{"formula": "orthorhombic Al₄AsP₃", "sg": "Pmm2", "xc": "LDA", "remark": "without LO-TO splitting", "top optical phonon [cm-1]": 443}
{"formula": "monoclinic silicon monophosphide (SiP)", "sg": "C2/m", "xc": "HSE06", "computed smallest direct gap [eV]": 1.697, "experiment": "SiP (Cmc21): band gap 1.71 eV"}
{"formula": "fcc titanium", "xc": "PBEsol", "density of states within about 0.4 eV of the Fermi level [states/eV per atom]": 1.610, "highest zone-centre vibration of the computed cell [cm⁻¹]": 235.4}
{"formula": "zinc-blende magnesium monosulfide", "xc": "r2SCAN+rVV10", "volume [Å³/atom]": 23, "experiment": "MgS (Fm-3m): volume 17.61 Å³/atom (diffraction)"}
{"formula": "ZnIn2SiO6", "sg": "R-3", "xc": "PET-OMat-S+D3(BJ) (machine-learned potential)", "remark": "without LO-TO splitting", "top optical phonon [cm-1]": 709}
{"formula": "trigonal Cd₂KRbP₂", "sg": "P-3m1", "xc": "PET-OMAD-S (machine-learned potential)", "bulk modulus [GPa]": 31}
{"formula": "tetragonal Al₃Ru₂", "sg": "I4/mmm", "case": "+2% axial strain in the [100] direction", "xc": "r2SCAN", "volume [Å³/atom]": 14}
{"formula": "orthorhombic Al₃BP₃As", "sg": "Pmm2", "case": "+1% (001) biaxial strain, out-of-plane dimension fixed", "xc": "ωB97X", "computed smallest direct gap [eV]": 6.138}